Simulation summary

[DFT-LDA] trigonal HfIP (P3m1): bulk modulus = 35 GPa
[MACE-MPA-0 (machine-learned potential)] trigonal C3NbTaTi (P3m1): bulk modulus = 319 GPa
[DFT (PBEsol)] Al4NPAs2 (R3m): bulk modulus = 87 GPa
[MACE-MPA-0 (machine-learned potential)] monoclinic CoGe2PdPt2Si2 (Pm): bulk modulus = 161 GPa
[MACE-MPA-0 (machine-learned potential)] trigonal GaO4Sb (P3121): bulk modulus = 25 GPa
[SevenNet-0 (machine-learned potential)] GaB4P4As (R3m): bulk modulus = 124 GPa
[r2SCAN meta-GGA] cubic O6PbSn2Sr (Fm-3m): bulk modulus = 169 GPa
[DFT-LDA] cubic Cs4S4Sn (P-43m): bulk modulus = 25 GPa
[PET-OMAD-S (machine-learned potential)] monoclinic AlN4ScY2 (P2/m): bulk modulus = 179 GPa
[PET-OMat-S (machine-learned potential)] orthorhombic C4GeSi4Sn (Imm2): bulk modulus = 147 GPa
[PET-OMat-S (machine-learned potential)] tetragonal MgPbS2 (P4/mmm): bulk modulus = 59 GPa
[DFT (PBE)] cubic O3Re: bulk modulus = 243 GPa; vs lab value: bulk modulus = 211 GPa (from measured elastic constants)
[DFT (PBE)] GaP: bulk modulus = 77 GPa; vs lab value: bulk modulus = 91.43 GPa
[PET-MAD-S 1.6 (machine-learned potential)] Nb8C3N5 (Pmmm): bulk modulus = 261 GPa
[MACE-MPA-0 (machine-learned potential)] orthorhombic In3P2Sb (Imm2): bulk modulus = 56 GPa
[MACE-MPA-0 (machine-learned potential)] monoclinic LaO8Ta2Y (P2): bulk modulus = 128 GPa
[DFT (PBEsol)] trigonal BGaSb2 (P3m1): bulk modulus = 69 GPa
[PET-OMat-S (machine-learned potential)] trigonal C6MoNb3Ta2 (P3m1): bulk modulus = 300 GPa
[EAM (force field)] FePt2Ni (Pmmm): bulk modulus = 212 GPa
[PET-MAD-S 1.6 (machine-learned potential)] orthorhombic C2MoSiW2 (Amm2): bulk modulus = 267 GPa
[PET-OMAD-S (machine-learned potential)] tetragonal AgNa4Tl3 (P-4m2): bulk modulus = 25 GPa
[PBE+D3(BJ)] rhombohedral InS (R3m): bulk modulus = 30 GPa
[DFT (PBE)] TaNb3P4 (Pmm2): bulk modulus = 192 GPa
[r2SCAN meta-GGA] ScN (Fm-3m), on the lattice of InN: bulk modulus = 137 GPa; vs lab value: ScN (Fm-3m): bulk modulus = 221 GPa (powder, synchrotron XRD in a diamond anvil cell to 53.9 GPa)